{"compound": "ZnCN₂", "space_group": "C2, no. 5", "method": "DD-PBE0", "calculated widest DOS gap near the Fermi level EF [eV]": 5.828, "calculated electronic gap between occupied and empty levels [eV]": 5.828, "lab value": "ZnCN2 (I-42d): band gap 4.32 eV (indirect gap)"}
{"compound": "Mg4Ni3Cu", "space_group": "C2/m", "method": "GGA-PBEsol", "volume [Å^3/atom]": 14.0}